## Li3In (#225), pressurized to 3 GPa
DFT-LDA results
lowest ω_opt(Γ) (< 0 if imaginary): 240.1 cm-1

## MgLa2SnO6 (#148)
r²SCAN+D3(BJ)-ATM results
remark: without LO-TO splitting
ω_max(Γ): 690 cm-1
lab value: MgLa2SnO6 (P21/c): highest zone-centre phonon = 668.6 cm⁻¹ (powder, Raman)